Crystal; Symmetry; Case; Theory; Remark; Result; experimental value
[AsO(OH)₃]⁰(aq); -; tetrahedral, S = 0; ωB97M-V/SMD//B3LYP-D4 with no outer waters; -; "Wiberg bond order from As to oxo 1.24; Wiberg bond order from As to hydroxide 0.77"; -
strontium disilicide; P4₃32; crystal structure from r2SCAN; GGA-PBEsol; it has a gap, or nearly one, in some functional, so may be no metal; mean Fermi velocity 3.09 ×10⁵ m/s; -
Li₂Pt; P6/mmm; -; RPBE; the lattice has imaginary phonons at 295 K in one or more functionals; "lattice constant a 4.2541 Å; lattice constant c 2.7018 Å"; a = 4.2, c = 2.655 Å (diffraction)
amorphous indium-zinc oxide (1:3 In:Zn); -; "O atom (bonded to 4 Zn; 3.57 Å from the defect) at an O vacancy (charge +2; the missing O was bonded to 4 Zn; nearest metals Zn at 2.4 Å, Zn at 2.5 Å, Zn at 2.6 Å, Zn at 2.6 Å and Zn at 3.3 Å)"; r2SCAN meta-GGA; "such values missed their lab check; a learned potential made the glass; includes a lasting rearrangement of the glass"; "quadrupole coupling C_Q of ¹⁷O -1.88 MHz; field-gradient asymmetry η 0.83"; -
reaction CuCl* → Cu* + Cl* on Al-terminated θ-CuAl2(001) precovered with 3.4 CH3CH(CH2)CH3 per nm²; -; supercell area of 1.46 nm²; r²SCAN+rVV10//rev-vdW-DF2; "the same calculation in rev-vdW-DF2 missed its lab check on clean surfaces' barriers; the surface itself rearranges; the layer rearranges into a higher form than its reference, and a lower one may exist; no saddle, as the path falls straight to the products"; "energy of the proposed path's top above the adsorbed reactant 0.13 eV; energy of the proposed path's top above the separately adsorbed products 0.74 eV; energy of the proposed path's top relative to the gas-phase reactant -3.52 eV"; -
amorphous In-Ga-Zn oxide (In:Ga:Zn = 1:2:1); -; "Ga atom (neighbours O at 1.81, 1.85, 1.90 and 1.92 Å; nearest metal Ga at 2.73 Å; 4.51 Å from the defect) at an O vacancy (charge +1; the missing O was bonded to 1 In and 2 Ga; nearest metals In at 1.7 Å, Ga at 2.0 Å, Ga at 2.0 Å, Ga at 3.6 Å and Ga at 3.8 Å)"; r2SCAN meta-GGA; "a learned potential made the glass; this form is never the stable one in HSE06"; "net s spin on the atom (in its PAW sphere) 0.002 electrons; net p spin on the atom (in its PAW sphere) 0.002 electrons; net d spin on the atom (in its PAW sphere) 0.001 electrons"; -
HCOOH on amorphous SiO₂ with 4.1 OH/nm²; -; molecular adsorption, coverage 0.69 nm⁻²; r²SCAN+rVV10; "one small patch, and a learned potential made the glass; the surface is metastable, as it has a lower form"; "shortest hydrogen bond (O-H···O, from the surface's H to the acceptor) 1.72 Å; largest change in C-O bond length on adsorption -0.031 Å; largest change in O-H bond length on adsorption 0.022 Å; largest change in C-H bond length on adsorption -0.003 Å"; -
anatase TiO2; I41/amd; Cu on Ti's site, charge +1, spin 2, about Cs symmetry, nucleus: Cu with 6 O at 1.94 to 2.04 Å, part of the defect and with the most spin; PBEsol on HSE06 geometries; a lower, rearranged state exists; net spin on the atom (in its Voronoi cell) 0.938 electrons; -
Ga-doped Co(0001) with 0.25 ML Ga substituted in the surface layer; -; -; r²SCAN+rVV10; the added element's arrangement is assumed; work function 4.71 eV; -
splitting of a free RuF₂(CO)₄ molecule into neutral RuF(CO)₄ and F fragments; -; -; PBE0-D3(BJ)//ωB97X-D3(BJ); not checked against measurements; bond dissociation energy at 0 K 3.75 eV; -
surface reaction SiClCH₃* → SiCH₃* + Cl* on the Si-terminated PtSi(011) surface (axes b < a < c); -; -; optB88-vdW//rev-vdW-DF2; the same calculation in rev-vdW-DF2 missed its lab check; activation barrier from the adsorbed reactant 0.39 eV; -
Y/Al co-doped SrTiO₃ perovskite (2 Y replacing Sr and 2 Al replacing Ti per 8 f.u.); -; one special quasirandom structure, stress-free, space group P1, pseudo-cubic axes ordered a ≤ b ≤ c; GGA-PBEsol; the same calculation in PBEsol on the r2SCAN+rVV10 structure missed its lab check; "optical permittivity along a 5.62; optical permittivity along b 5.55; optical permittivity along c 5.55"; -
amorphous In-Ga-Zn oxide (In:Ga:Zn = 2:1:1); -; "O atom (neighbours Zn at 2.03 Å (which has 3 O), Zn at 2.04 Å (4 O), In at 2.19 Å (5 O), In at 2.23 Å (6 O); 2.52 Å from the defect) at interstitial H (charge -1; as H on metal; nearest metals Zn at 1.7 Å, In at 2.0 Å, Ga at 2.7 Å, In at 3.2 Å and In at 3.3 Å)"; HSE06 on r²SCAN geometries; "such values missed their lab check; a learned potential made the glass; usually not the lowest form at this charge"; "quadrupole coupling C_Q of ¹⁷O 1.79 MHz; field-gradient asymmetry η 0.49"; -
aqueous-phase scission of the silicon–oxygen bond in Si(OH)₂F-OSiH₃ (a molecular model for SiO₂) by HF; -; explicit solvation by 3 further H2O, 1 mol dm⁻³ etchant, by an associative mechanism; ωB97M-V/SMD//B3LYP-D4; this method missed its lab check; "Gibbs energy barrier at 25 °C (largest rise from the reactants or any minimum reached first) 40.9 kJ/mol; log10 of the Eyring rate per bond in s⁻¹ (25 °C, 1 mol/L of etchant) 5.6; log10 of the second-order Eyring rate constant per bond in L mol⁻¹ s⁻¹ (25 °C, dilute limit) 5.6"; -
an isolated pair of neutral N and Ag atoms; -; lowest electronic state found, relative to the separate atoms; scalar-relativistic r²SCAN; not checked against measurements; "interaction energy (1 Å apart) 43.71 eV; interaction energy (1.1 Å apart) 26.55 eV; interaction energy (1.2 Å apart) 15.80 eV; interaction energy (1.3 Å apart) 9.016 eV; interaction energy (1.4 Å apart) 4.743 eV; interaction energy (1.5 Å apart) 2.084 eV"; -
gas-phase reaction SiClI3 → SiClI + I2; -; -; transition-state theory on ωB97M(2)//ωB97M-V with Lindemann falloff; the same calculation in ωB97M-V missed its lab check on main-group rates; log10 of the rate constant in s⁻¹ (300 °C, in 100 Pa of N2) -15.4; -
aqueous-phase acidic hydrolysis of the silicon–nitrogen bond by H₃O⁺ in silicon nitride modeled as the Si(NHSiH₃)₂(NH₂)-NH₂ cluster; -; 3 extra explicit H2O, [etchant] = 1 M, associative alternative to the lowest pathway found; r²SCAN-D4/SMD//B3LYP-D4; "this method missed its lab check; ωB97M-V's Si-N barriers are far below those from measured etch rates"; Gibbs energy barrier at 25 °C (largest rise from the reactants or any minimum reached first) 25.0 kJ/mol; -
gaseous ReBr3⁺; -; quartet, cation of: rhenium tribromide; ωB97X-D3(BJ); -; "Re-Br distance (center to ligand) 2.291 Å; Br-Re-Br angle 120 degrees"; -
zinc selenide; F4̄3m; 1/2[11̄0](111) slip, shuffle set, free-hole concentration of 10×10²⁰ cm⁻³; r2SCAN meta-GGA; -; slip vector length 4.007 Å; -
gaseous RuF3Cl; -; name: chlorotrifluororuthenium; binary-encounter-Bethe (BEB) theory on Hartree-Fock orbitals with an ωB97M-V threshold; "not checked against measurements; its ionization threshold is unsure; Hartree-Fock's electronic state may differ from DFT's; a ground state's spin is unsure"; "total electron-impact ionization cross section at 12 eV 0.00116 Å²; total electron-impact ionization cross section at 15 eV 0.269 Å²; total electron-impact ionization cross section at 20 eV 1.49 Å²; total electron-impact ionization cross section at 30 eV 4.33 Å²; total electron-impact ionization cross section at 50 eV 7.34 Å²; total electron-impact ionization cross section at 70 eV 8.48 Å²"; -
IGZO; P2/m; V_In, ordered-cation cell, In site, coordination number 6 (O), d_avg = 2.19 Å, M = 1 μB (q = 0), M = 2 μB (q = -1), metastable at q = 0; HSE06 hybrid DFT; "may be a broken-symmetry spin state; one charge is never the lowest (negative U); such values missed their lab check"; "effective phonon energy (charge 0, along the 0/-1 configuration coordinate) 26 meV; relaxation energy (charge -1, from the geometry of charge 0) 1.24 eV; Huang Rhys factor (charge -1, from the geometry of charge 0) 36; effective phonon energy (charge -1, along the 0/-1 configuration coordinate) 30 meV; emission width at 0 K (electron capture at charge 0) 0.43 eV"; -
gas-phase fragmentation of the TiO(OH)₂⁻ anion to TiO(OH)⁻ and neutral OH; -; -; ωB97M-V//ωB97X-D3(BJ); "not checked against measurements; a ground state's spin is unsure"; dissociation energy at 0 K 5.35 eV; -
wurtzite cadmium selenide; -; Fᵢ; DD-RSH-CAM; -; "distance from the F atom to its nearest neighbour, Se (charge +1) 1.78 Å; distance from the F atom to its nearest neighbour, Cd (charge -1) 2.32 Å"; -
F-passivated 2×1 Si(100) surface with each dimer atom capped by a single F; -; one impact of a neutral 15 eV Ar atom, incident along the normal, on a line that passes 1.31 Å from Si 2.5 Å below the top and 0.63 Å from Si 3.9 Å below the top, slab at 0 K, depths below the host's highest atom, negative above it; r²SCAN molecular dynamics; one trajectory, not a mean; "kinetic energy of the slab (at 1.3 fs) 0.00 eV; kinetic energy of the slab (at 8.9 fs) 0.00 eV; kinetic energy of the slab (at 16.6 fs) 0.01 eV; kinetic energy of the slab (at 24.4 fs) 0.14 eV; kinetic energy of the slab (at 32.5 fs) 0.56 eV; kinetic energy of the slab (at 40.5 fs) 0.87 eV"; -